First-principles data

Compound  Symmetry  System  expt.  Theory  Remark  Calculated E<sub>g</sub>^dir [eV]
SrMgH4  Cmc21  at 4 GPa  -  DFT (PBEsol)  -  2.827
tetragonal ZnCdSe<sub>2</sub>  P-4m2, #115  -  ZnCdSe2 (alloy, F-43m): band gap 2.1 eV (experimental value quoted from Adachi's 2009 compilation)  PBE0  -  2.308
orthorhombic SnSO<sub>4</sub>  Pnma, #62  at 9 GPa  -  rVV10  -  3.872
berlinite AlPO4  P3221  at 20 GPa  -  DFT (PBE)  -  6.431
LiBaF3  Pm-3m  -  band gap 9.8 eV  GW (G0W0@LDA)  -  10.16
rock-salt RbBr  -  -3% uniaxial strain along [001]  unstrained RbBr (rock salt, Fm-3m): band gap 7.2 eV (mostly low-temperature values)  HSE06@PBE  -  5.474
cubic Si<sub>5</sub>C<sub>3</sub>  P-43m, #215  +1.5% biaxial strain in the (001) plane  -  HSE06 hybrid DFT  -  0.261
KCl  Fm-3m  on the lattice of RbCl  unstrained KCl (NaCl type, Fm-3m): band gap 8.5 eV  GW (G0W0@LDA)  -  7.643
cubic MgLi<sub>6</sub>Br<sub>8</sub>  Fm-3m, #225  on the lattice of Li6MgCl8  -  HSE06@PBE  -  6.122
Sc3In2N5  I4/mmm  -  -  revPBE  -  0.642
ScAlN2  P4/mmm  -  -  DFT (PBEsol)  -  0.575
monoclinic Cr<sub>3</sub>WO<sub>12</sub>  Pm, #6  -  -  rev-vdW-DF2  doubtful  1.269